Simulation summary

- MnIr2Al4 (R-3m): r²SCAN net magnetic moment 0.5 μB per atom
- Ba2Sr2Bi2O (I4/mmm): G0W0@HSE06 with spin-orbit coupling inversion energy by G0W0 (negative if inverted) 0.85 eV, margin of the class by G0W0 0.85 eV
- ScMgMo (P4/nmm), (001) face: r²SCAN work function 3.2 eV
- LiSrP (P6<sub>3</sub>/mmc): diffusion Monte Carlo on cohesion (with LDA's fixed nodes, against r2SCAN) correction by diffusion Monte Carlo to the cohesive energy -0.02 eV per atom
- Ca2CuGe2 (C2/m): r²SCAN resistivity at 300 K of a square wire 8 nm wide in r2SCAN 34.3 μΩ cm
- Ti<sub>6</sub>SiN<sub>4</sub> (Cmcm), (130) face: r²SCAN surface energy 1.6 J/m²
- Mg3ZnS4 (Pmn21): r2SCAN+rVV10 formation energy -1.5 eV per atom
- Sc<sub>3</sub>GaC (Pm-3m): r²SCAN shear modulus 94 GPa, Young's modulus 218 GPa
- Ca<sub>2</sub>CdAs<sub>2</sub> (Cmc2<sub>1</sub>): HSE06+D3 volume 24 Å³ per atom [observed: volume 25.44 Å³/atom (296 K, diffraction)]
- Cu<sub>2</sub>CdSiTe<sub>2</sub>S<sub>2</sub> (C2): HSE06+D3 theoretical band gap 1.8 eV
- Al<sub>5</sub>As<sub>3</sub>S<sub>3</sub> (Pmm2): AFQMC on cohesion (with the RPA's size correction) cohesive energy by AFQMC 4.17 eV per atom, share of the cohesive energy that comes from correlation 37 %
- KNaTe (Pnma): r2SCAN+rVV10 formation energy -1.2 eV per atom
- Ba2NbO4 (I4/mmm): r²SCAN largest atomic moment 0.25 μB, magnetisation 0.00 T, size of the spin polarisation at Fermi level 0.00 %, lead of parallel spins over the best other order -10 meV per magnetic atom
- half-Heusler ScPdSb: the RPA on a second structure type (on r2SCAN's orbitals) relative energy of the PbFCl-type form by the RPA 117 meV per atom, absolute RPA energy difference from the PbFCl-type form 117 meV per atom
- NdZnAsO (P4/nmm), (103) surface: r²SCAN (remark: may be polar) surface energy 0.9 J/m²
- Pb9TiO11 (P4): r2SCAN+rVV10 bulk modulus 34 GPa
- Sr<sub>2</sub>Fe<sub>2</sub>Si<sub>2</sub>C (C2/m): r²SCAN volume 19 Å³ per atom
- C<sub>6</sub>H<sub>2</sub>N<sub>2</sub>TeBr<sub>2</sub> (P2<sub>1</sub>/c): r²SCAN shear modulus 4 GPa, Young's modulus 11 GPa
- stannite Cu<sub>2</sub>HgSiTe<sub>4</sub> (I-42m), (101) face: r2SCAN+rVV10 surface energy 0.5 J/m²
- ScMnPt<sub>6</sub> (P4/mmm): r²SCAN net magnetic moment 0.6 μB per atom
- TiMnPt2 (P4/mmm), (102) surface: r²SCAN work function 4.4 eV
- La2Os (Pnma), (110) surface: r²SCAN work function 2.7 eV
- Sc<sub>3</sub>CdN (Pm-3m): r²SCAN net magnetic moment 0.0 μB per atom
- NaPF<sub>6</sub> (sodium hexafluorophosphate) (Fm-3m): r²SCAN bulk modulus 27 GPa
- L10 MnIr (P4/mmm), (201) surface: r²SCAN surface energy 2.6 J/m²
- GdVO<sub>4</sub> (gadolinium vanadate) (I4<sub>1</sub>/amd), transition: Néel: HSE06 fit to orders mean-field Néel temperature by the fit to orders in HSE06 3 K, Curie-Weiss temperature by the fit to orders in HSE06 -3 K, magnon bandwidth by the fit to orders in HSE06 0.000 meV, magnon speed by the fit to orders in HSE06 0.1 km/s
- SnTe (Pnma): r2SCAN+rVV10 volume 32 Å³ per atom [observed: SnTe (Fm-3m): volume 31.45 Å³/atom (diffraction)]
- Cs<sub>2</sub>NaYCl<sub>6</sub> (cesium sodium yttrium chloride) (Fm-3m): HSE06 theoretical least direct gap 6.51 eV
- AgAsO<sub>2</sub> (C2): AFQMC on cohesion (with the RPA's size correction) cohesive energy by AFQMC 3.75 eV per atom, share of the cohesive energy that comes from correlation 57 %
- Nowotny–Juza lithium zinc phosphide: r2SCAN+rVV10 formation energy -0.6 eV per atom
- NaScSe<sub>2</sub> (R-3m): r²SCAN bulk modulus 47 GPa
- Ti<sub>3</sub>NbIn<sub>2</sub>N<sub>2</sub> (P3m1): r²SCAN (remark: the magnetic order is undecided) net magnetic moment 0.0 μB per atom